ZrNiSi in P-62m / DFT (PBE) / energy of formation -0.85 eV per atom
AgHgAsSe3 in Cc / HSE06 hybrid DFT / calculated least direct gap 1.67 eV
Mn2CoNiAs2 in P-4m2 / r2SCAN meta-GGA / density 7.24 g/cm³ / energy above competing phases 45 meV/atom / cohesive energy 3.92 eV/atom / states at Fermi level 0.37 per eV per atom
MnCrSbO6 in P-421m / r2SCAN meta-GGA / volume 10.3 Å³ per atom
Pt4Se3Br2 in C2/c / HSE06 hybrid DFT / calculated band gap 1.46 eV
K2MnO3 in Imma / r2SCAN+U / net moment 0.00 μB per atom
strontium oxide in R3m / HSE06 hybrid DFT / calculated least direct gap 3.89 eV [observed: SrO (Fm-3m): smallest direct gap = 5.79 eV (at X, at an unstated temperature, by optical measurements, on a single crystal)]
vanadium oxydibromide in Imm2 / r2SCAN+D4 / largest atomic moment 0.70 μB / magnetisation 0.00 T / lead of parallel spins over the best other order -1.7 meV per magnetic atom
CsTlAu2Br6 in I-4m2 / HSEsol / volume 32.6 Å³ per atom
V4Se9Br4 in P4/nmm / r2SCAN+rVV10 / volume 27.0 Å³ per atom
Na3AlF6 in Immm / AFQMC on cohesion (with the RPA's size correction) / cohesive energy by AFQMC 4.57 eV per atom / share of the cohesive energy that comes from correlation 25 %
MgAu3 in Pmmn / r2SCAN meta-GGA / energy of formation -0.40 eV per atom
(C6H8N2)(I2) in C2/m / r2SCAN+D4 / energy of formation -0.01 eV per atom
CsCu3TiS4 in C2221 / r2SCAN+rVV10 / volume 20.4 Å³ per atom
cobalt oxyhydroxide in Pnma / r2SCAN+rVV10 / density 5.36 g/cm³ / cohesive energy 4.56 eV/atom [observed: CoO(OH) (heterogenite, R-3m): density = 4.931 g/cm³ (calculated from X-ray cell)]
CsBiO2 in C2/c / r2SCAN+rVV10 / density 6.63 g/cm³ / cohesive energy 3.76 eV/atom
Ta2VO6 in Pnnm / r2SCAN meta-GGA / net moment 0.00 μB per atom
Ba2TbNbO6 in I4/m / DFT (PBE) / energy of formation -3.08 eV per atom
PdSi2 in Fm-3m / r2SCAN meta-GGA / volume 16.0 Å³ per atom
TaMn4GaAl2 in I4/mmm / r2SCAN meta-GGA / energy of formation -0.21 eV per atom
MgTiO2 in R3m / r2SCANh / volume 9.3 Å³ per atom
TaW2Ni in P4/nmm / DFT (PBE) / net moment 0.00 μB per atom
CeMgAg2 in Fm-3m / DFT (PBE) / bulk modulus 57 GPa
ScSF in P4/nmm, no spin / DFT (PBE) / energy of formation -2.69 eV per atom
Ba2AgBSe4 in Fddd / HSE06 hybrid DFT / calculated band gap 2.76 eV
HfPtSi in F-43m / DFT (PBE) / calculated band gap 1.26 eV
CaPbSiO5 in P-1 / r2SCAN meta-GGA / net moment 0.00 μB per atom
FeN in P42/mmc / r2SCAN meta-GGA / volume 10.3 Å³ per atom [observed: FeN (F-43m): volume = 9.99 Å³/atom (diffraction)]
CdAu2O2 in C2/c / r2SCAN meta-GGA / density 10.22 g/cm³ / energy above competing phases 197 meV/atom / cohesive energy 3.13 eV/atom
Mo9O21(PO4) in P1 / r2SCAN+U / density 4.72 g/cm³ / energy above competing phases 41 meV/atom
RbCdSb in P63/mmc / HSE06 hybrid DFT / calculated least direct gap 0.75 eV
ThCr2Si2-type BaRu2As2 in I4/mmm / DFT (PBE) / net moment 0.00 μB per atom